DFT results

rock-salt RbI in Fm-3m was studied in r2SCAN+rVV10, where its net magnetization equals 0.00 Bohr magnetons per atom.
Within PBE0, Cl15 Li31 Mn1 O8 Se1 in P4mm is found to have an enthalpy of formation of -1.87 eV/atom.
Cu1 Pd1 Pt1 Si1 in Cmcm was studied in a learned potential, on a structure that the potential relaxed and DFT didn't, where its MLIP-relaxed volume (no DFT relaxation) equals 14.38 Å3/atom, its energy of formation ΔE_f from a machine-learned interatomic potential at the geometry optimized with that potential rather than DFT equals -0.411 eV/atom and its ΔE_MLIP vs. competing phases (MLIP-relaxed, not DFT-relaxed) equals 145 meV atom⁻¹.
A substitutional Al impurity at the Ti site (AlTi) in O5 Rb1 Ti2 Tl1 in Cm was studied in derived from HSE06, and from the study of a defect (r2SCAN, against HSE06's band edges, with one trapped carrier's self-interaction removed), where its impurity acceptor level depth, measured from the closest band edge equals 1.28 eV.
CaUO4 in R-3m was studied in DFT (r2SCAN), where its net magnetization equals 0.00 Bohr magnetons per atom.
In experiments on WB2 (P63/mmc), the band gap is 0 eV (metallic, no gap). WB2 (tungsten diboride) in Pmmn was studied in DFT (r2SCAN), where its calculated electronic band gap equals 0.00 eV.
Experiment gives Al2 C2 Mg1 (P-3m1) a volume of 11.49 Å³/atom (298 K, diffraction). Al2 C2 Mg1 in P3m1 was studied in DFT (r2SCAN), where its mean atomic volume equals 12.3 Å3/atom.
Ag2 Cs2 Si1 Te4 in Ibam was studied in r2SCAN+rVV10, where its net magnetization equals 0.00 Bohr magnetons per atom.
CaNi15Zn24 in P-1 was studied in DFT (r2SCAN), where its mean atomic volume equals 12.8 Å3/atom.
Within DFT (r2SCAN), Ni3S2 in R32 is found to have a bulk modulus K of 139 GPa.
Within r2SCAN+rVV10, As2 Ba3 Cd1 Mg1 Se2 in R3m is found to have a calculated electronic band gap of 1.39 eV.
CsNaCa2Lu6O12 in C2/m was studied in DFT (r2SCAN), where its calculated electronic band gap equals 4.50 eV.
MoReIr2 in Pmm2 was studied in DFT (r2SCAN), where its G equals 228 GPa and its elastic modulus equals 567 GPa.
Within DFT (r2SCAN), Hf1 P4 Si2 in R3m is found to have an enthalpy of formation of -0.43 eV/atom.
Zr4Ru7As6 in Im-3m was studied in revTPSS, where its net magnetization equals 0.00 Bohr magnetons per atom.
Ga2 K1 Na1 O12 Ti4 in C2/c was studied in r2SCAN+rVV10, where its G equals 32 GPa and its elastic modulus equals 86 GPa.